PET-OMAD-S (machine-learned potential) run on CdSb (space group No. 61) finished: atomic volume = 28.3 Å³ per atom [experimental value: volume 28.46 Å³/atom (diffraction)]
PBE+D3(BJ) run on BiS3Sb (space group No. 8) finished: atomic volume = 24.2 Å³ per atom
MACE-MPA-0 (machine-learned potential) run on TaMoCo6 (space group P4/mmm), +1.5% biaxial strain in the (001) plane finished: atomic volume = 12.1 Å³ per atom
revTPSS run on CHfMo2N3Ti (space group No. 156) finished: atomic volume = 10.5 Å³ per atom
PBEsol run on O3PTl (space group No. 114), -1% strain applied along the [001] axis finished: atomic volume = 15.8 Å³ per atom
PW91 run on C2PbSi (space group No. 156) finished: atomic volume = 14.7 Å³ per atom
PBEsol run on ordered Sn0.5Si0.5O2 (space group No. 3), -1.5% strain applied along the [100] axis finished: atomic volume = 14.0 Å³ per atom
PBEsol run on Co8Ti3W (space group No. 160) finished: atomic volume = 11.7 Å³ per atom